Q: What does DFT-r2SCAN give for Zn2RuZr3 (I4/mmm) (I4/mmm order with 67% unlike pairs)?
A: The formation energy is -0.39 eV per atom.

Q: What does DFT-r2SCAN give for NaAgGa2Se4 (I-42m)?
A: The formation energy is -0.73 eV per atom.

Task: estimate the DFT-r2SCAN result for Sc2O (P-3m1).
Answer: formation energy -2.12 eV per atom

Q: What does DFT-r2SCAN give for Na2MgSiSe4 (I-42m)?
A: The formation energy is -1.05 eV per atom.

Task: estimate the DFT-PBEsol result for WZrSrO6 (P312).
Answer: formation energy -2.90 eV per atom

Q: What does DFT-r2SCAN give for SrRh2S6 (P-31m)?
A: The formation energy is -0.63 eV per atom.

Task: estimate the RPA@r²SCAN result for PdSe (P63mc).
Answer: formation energy -0.02 eV per atom

Q: What does DFT-r2SCAN give for TaNbPt8 (Cmmm)?
A: The formation energy is -0.37 eV per atom.

Q: What does AM05 give for Sn2CdPbS4 (Imma) (remark: doubtful: it includes the strain energy of another functional's geometry)?
A: The formation energy is -0.45 eV per atom.

When MoZnO4 (P-1) is measured, the formation enthalpy is -1139.7 kJ/mol, or -1.9687 eV/atom.
Task: estimate the DFT-r2SCAN result for MoZnO4 (C2/c) (remark: doubtful: it includes the strain energy of another functional's geometry).
Answer: formation energy -1.95 eV per atom

Task: estimate the vdW-DF2 result for Ag2MnI6 (Fm-3m) (remark: doubtful: it includes the strain energy of another functional's geometry).
Answer: formation energy -0.38 eV per atom

Q: What does rev-vdW-DF2 give for WVSe3Te (C2/m)?
A: The formation energy is -0.41 eV per atom.

Q: What does MS-PBEl give for Cu3Ni (P63/mmc)?
A: The formation energy is 0.04 eV per atom.

Q: What does WC give for MoBaPO6 (P312) (remark: doubtful: it includes the strain energy of another functional's geometry)?
A: The formation energy is -2.28 eV per atom.

Q: What does SCAN+rVV10 give for CaCrF5 (Immm) (remark: doubtful: it includes the strain energy of another functional's geometry)?
A: The formation energy is -3.61 eV per atom.

Q: What does DFT-r2SCAN give for Y3Co7Ru2 (R-3m)?
A: The formation energy is -0.12 eV per atom.

Q: What does DFT-r2SCAN give for Ba2CaTaSe6 (C2/m)?
A: The formation energy is -1.62 eV per atom.

Q: What does DFT-HSE06 give for KB3S5 (P1)?
A: The formation energy is -0.70 eV per atom.

Task: estimate the DFT-PBEsol result for Ta4CdC2As (P-6m2).
Answer: formation energy -0.51 eV per atom

Q: What does SG4 give for InSbSe2 (C2/c) (remark: doubtful: it includes the strain energy of another functional's geometry)?
A: The formation energy is -0.21 eV per atom.

Q: What does DFT (LDA) give for MgPd5Hg2 (I4/mmm) (remark: doubtful: it includes the strain energy of another functional's geometry)?
A: The formation energy is -0.36 eV per atom.

Q: What does DFT-PBEsol give for Co4PtRh3 (R3m)?
A: The formation energy is 0.07 eV per atom.

Task: estimate the optB88-vdW result for Ga2Cr5Ti (P-4m2) (remark: doubtful: it includes the strain energy of another functional's geometry).
Answer: formation energy -0.06 eV per atom

As measured, AuI (P42/ncm) has a formation enthalpy of 0 eV/atom (powder, 298.15 K, evaluated thermochemical table).
Q: What does vdW-DF2 give for AuI (Cmcm)?
A: The formation energy is -0.31 eV per atom.

Q: What does DFT-r2SCAN give for Mg3Ni (Pm-3m)?
A: The formation energy is 0.04 eV per atom.

Task: estimate the DFT-r2SCAN result for Ta2Sr3NaO9 (P-3m1).
Answer: formation energy -2.95 eV per atom

Q: What does DFT-r2SCAN give for Ca2PdRh3Ge2P2 (C2)?
A: The formation energy is -0.93 eV per atom.

Q: What does OFR2 give for CrZrSe4 (P2/m) (remark: doubtful: it includes the strain energy of another functional's geometry)?
A: The formation energy is -0.97 eV per atom.

Q: What does DFT-r2SCAN give for YB12 (Fm-3m)?
A: The formation energy is -0.27 eV per atom.

Q: What does DFT-r2SCAN give for TaLi2O3 (C2/m) (C2/m order)?
A: The formation energy is -2.61 eV per atom.

Task: estimate the optB86b-vdW result for PbCdSTe (R3m) (remark: doubtful: it includes the strain energy of another functional's geometry).
Answer: formation energy -0.48 eV per atom

Task: estimate the DFT-PBEsol result for CuCo4 (R-3m).
Answer: formation energy 0.06 eV per atom